First-principles data

DFT-LDA gives CrMn2Co (Fm-3m) ((110) biaxial strain, ε = +1.6%) (remark: doubtful) a M_orb for the most magnetic atomic species of 0.019 μ_B, a strain energy of 7.015 meV per atom and a ⟨σ∥⟩ (tension positive) of 6.460 GPa.
HSE06 hybrid DFT gives ordered Ag3Ta0.5Nb0.5S4 (P-4m2) a cell volume per atom of 28.8 Å³/atom.
SG4 predicts that niobium monosulfide (P-6m2) ((0001) biaxial strain, ε = +0.75%) has a cell volume per atom of 15.2 Å³/atom. When unstrained NbS (P-6m2) is measured, the volume is 15.55 Å³/atom (diffraction).
HSE06 hybrid DFT predicts that CsKTi2O12I2 (C2) (+2.4% biaxial strain in the (001) plane, other dimensions held) has a calculated direct gap Eg,dir of 3.649 eV, a strain energy of 6.721 meV per atom and a ⟨σ∥⟩ (tension positive) of 2.852 GPa.
r2SCAN meta-GGA gives BiTlF6 (Fm-3m) (-1.2% strain applied along the [001] axis) (remark: doubtful) a hole effective mass (harmonic mean over directions) of 0.722 m_e.
r2SCAN meta-GGA gives LaFeIrGa2 (I-4m2) a density of electronic states g(E) within roughly 0.2 eV on either side of the Fermi level of 0.529 states/eV per atom, a near-EF spin polarization of 15.61 % and a largest on-site spin moment of 2.900 μ_B.
r2SCAN+rVV10 gives Bi2Se (P-3m1) an a of 4.332 Å, a cell length c of 17.62 Å, a mass density of 8.642 g/cm3 and a mean nearest-neighbour distance of 2.977 Å.
r2SCAN meta-GGA predicts that Ti2Co4GeAl (P4/mmm) has a mass density of 7.239 g/cm3, a mean nearest-neighbour distance of 2.522 Å, an a of 4.067 Å, a cell length c of 5.979 Å and a mean bond length between the Ge site and its 8 nearest neighbours of 2.521 Å.
r2SCAN meta-GGA gives ordered Sc0.25Ga0.25Al0.5N (C2/m) a hole effective mass (harmonic mean over directions) of 0.535 m_e.
r2SCAN meta-GGA predicts that SrPtSn2 (Cmcm) has a mass density of 8.204 g/cm3, a mean nearest-neighbour distance of 2.876 Å, an a of 4.694 Å, a b-axis lattice constant of 19.40 Å, a cell length c of 4.623 Å and a mean bond length between the Pt site and its 5 nearest neighbours of 2.693 Å. In the lab, it shows a = 4.626, b = 19.328, c = 4.58 Å (single crystal, X-ray diffraction, on the paper's own axes).
PBEsol+DMFT predicts that RuCuAl4 (C2/m) has a largest long-lived d-shell local moment in the paramagnetic state of 0.060 μ_B, a largest instantaneous d-shell moment m_inst of 1.384 μ_B and a quasiparticle mass enhancement factor m*/mb of 1.068.
AM05 predicts that Cu3AsS4 (P-43m) (ε = +3% along [001], all other strain components zero) has a density of electronic states g(E) within roughly 0.2 eV on either side of the Fermi level of 0.337 states/eV per atom.
r2SCAN meta-GGA gives ZnLa5S8 (I-4) a cell volume per atom of 23.8 Å³/atom.
SevenNet-l3i5 (machine-learned potential) predicts that Ti3WCo2Ge3 (Amm2) (remark: without LO-TO splitting) has a highest optical phonon frequency at Γ of 306 1/cm.
PET-OMat-S (machine-learned potential) gives OsPt6Ni (P4/mmm) (remark: without LO-TO splitting) a highest optical phonon frequency at Γ of 190 1/cm.
r2SCAN meta-GGA gives Ca4Mg2As2BiSb (Cm) (-0.5% uniaxial strain along [001]) an a of 16.62 Å, a b-axis lattice constant of 4.435 Å, a cell length c of 7.687 Å, a mass density of 4.043 g/cm3, a mean nearest-neighbour distance of 2.827 Å and a shortest Bi–neighbor distance in the first coordination shell of 2.939 Å.